DFT results

Task: estimate the PET-MAD-S 1.6 (machine-learned potential) result for copper indium ditelluride (Pmn21).
Answer: bulk modulus 45 GPa
Experimentally, CuInTe2 (I-42d) has a bulk modulus of 36 GPa.